thorium tungsten boride (ThWB$_4$) in Cmmm, no. 65, (110) slab by r²SCAN → surface energy per unit area 2.20 J/m2
barium pyrovanadate in P-1, no. 2 by HSE → calculated band gap 5.15 eV; vs experiment: band gap 3.09 eV (powder, UV-visible absorption edge)
In2SnTe in I-42d, (111) surface by r²SCAN → surface energy per unit area 0.46 J/m2
iron boride (Fe$_3$B$_2$) in P4/mbm, no. 127 by revTPSS (remark: the magnetic order is undecided) → magnetic moment 1.21 μ_B/atom